Calculated properties

- HfO₃ (space group Cmcm), +1% biaxial strain parallel to (010): HSE06+D3(BJ) calculated band gap 5.23 eV
- Ga₅NPAs₃ (space group Cm): HSE06 energy of formation -0.37 eV/atom
- Mo₃WSe₁₂ (space group Cm): HSE06 calculated smallest direct gap 0.790 eV, median energy of the optical transitions 2.828 eV
- Pd₃In (space group Pm3̄m), +1.6% uniaxial deformation along [111]: HSE03 density of states within about 0.2 eV of the Fermi level 0.514 states/eV per atom, mean Fermi velocity 5.379 10⁵ m/s
- L10 NiFe (space group P4/mmm), +1.12% shear strain between [100] and [001]: OFR2 net moment 1.63 μB/atom; vs expt.: unstrained Fe0.5Ni0.5 (alloy, Fm-3m): saturation moment per atom 1.56 μB (single crystal, 300 K, disordered, volume magnetization)
- USiS (space group P4/nmm): r²SCAN (remark: doubtful) energy of formation -1.17 eV/atom
- Pt₂AgAuGa₄ (space group Pm), +1% biaxial strain parallel to (010): r²SCAN longest distance from Pt to its first shell of neighbours 2.606 Å, strain normal to the (010) plane -1.543 %
- MnAl₂Si (space group P6₃/mmc): RPA@r2SCAN (remark: doubtful: it includes the strain energy of another functional's geometry) energy of formation -0.25 eV/atom
- Cs3BiO4 (space group Imm2): PBEsol (remark: doubtful) hole mass (harmonic mean over directions) 3.788 m_e
- Mg3Cd3S4Se2 (space group P3m1), +1.5% biaxial strain in the (0001) plane: HSE06 lattice constant a 4.221 Å, lattice constant c 19.95 Å, density 3.756 g/cm³, mean distance to the nearest neighbour 2.536 Å, shortest distance from Mg to its first shell of neighbours 2.455 Å, longest distance from Mg to its first shell of neighbours 2.588 Å
- LaMnSiN (space group P4/nmm), -3.6% uniaxial strain along [001], other dimensions held: LDA energy relative to the unstrained cell 20.42 meV/atom, uniaxial stress, positive in tension -12.71 GPa
- NaSbSe₂ (space group C2/c), cell parameters taken from NaSbS₂: PBEsol mean distance to the nearest neighbour 2.742 Å, mean distance from the Se site to its 6 nearest neighbours 2.847 Å
- Bi₈Te₃ (space group R3̄m): MACE-MPA-0 (machine-learned potential) volume 36.7 Å³/atom
- Ta₅Co (space group P4/mmm): PBEsol+DMFT largest lasting moment of a d shell in the paramagnet 0.311 μB, largest instantaneous moment of a d shell 1.520 μB, mass enhancement of the quasiparticles 1.119
- Ag₃AlGa₂S₆ (space group P31c), +0.8% uniaxial deformation along [112̄0]: PBEsol volume 18.2 Å³/atom
- ZrTiPd2Si2 (space group P-4m2): N12 volume 17.2 Å³/atom
- YScCO (space group P6₃mc): SevenNet-l3i5 (machine-learned potential) elastic constant C44 51.30 GPa, Poisson's ratio (Hill average) 0.291, longitudinal speed of sound in a polycrystal 6.743 km/s, transverse speed of sound in a polycrystal 3.662 km/s, elastic Debye temperature 489.7 K
- In₃AsSb₂ (space group Cm): mBEEF (remark: doubtful: it includes the strain energy of another functional's geometry) energy of formation 0.01 eV/atom
- KPN₂ (space group Fd3̄m): RPA@r2SCAN energy of formation -0.52 eV/atom
- Mo₃Pt₁₂Al (space group P4/mmm), cell parameters taken from Cr₃Pt₁₂Al: HISS calculated band gap 0.00 eV
- ZrTaNbReS8 (space group Cm): r2SCAN+D3(BJ) volume 19.5 Å³/atom
- skippenite (Bi₂Se₂Te), +1.5% biaxial strain parallel to (112̄0): GFN1-xTB (tight binding) volume 27.8 Å³/atom; vs expt.: unstrained Bi2Se2Te (R-3m): volume 29.43 Å³/atom (diffraction)
- Sr₂GeO₄ (space group I4/mmm): SevenNet-0 (machine-learned potential) shear modulus (Hill average) 63.09 GPa, Young's modulus (Hill average) 159.1 GPa, Poisson's ratio (Hill average) 0.261, longitudinal speed of sound in a polycrystal 5.968 km/s, transverse speed of sound in a polycrystal 3.393 km/s, elastic Debye temperature 471.6 K
- VSnNbS₆ (space group Cm): rev-vdW-DF2 net moment 0.08 μB/atom
- InGa6Sb5As2 (space group R3m): SOGGA density of states within about 0.4 eV of the Fermi level 0.053 states/eV per atom
- AuNi₂Sn₂ (space group Pmma): r²SCAN density 11.01 g/cm³, mean distance to the nearest neighbour 2.613 Å, lattice constant a 5.437 Å, lattice constant b 4.210 Å, lattice constant c 7.272 Å, mean distance from the Ni site to its first shell of neighbours 2.694 Å
- α-SrSiO3 (space group C2/c), -1.2% uniaxial strain along [010]: r²SCAN mean electron mass 0.47 m_e
- V₂TaC₂ (space group C2/c), cell parameters taken from Zr₂TaC₂: r²SCAN bulk modulus 16 GPa
- Co4FePtNi12 (space group P-1), +2% uniaxial strain along [100], other dimensions held: HSE12 calculated band gap 0.00 eV
- ZrSn₃S₇Te (space group P3m1): rSCAN calculated band gap 0.00 eV
- diamond (C): r2SCANh calculated band gap 5.06 eV; vs expt.: band gap 5.4 eV (diamond, 300 K)
- F (space group I4/mmm): vdW-DF3-opt1 volume 10.5 Å³/atom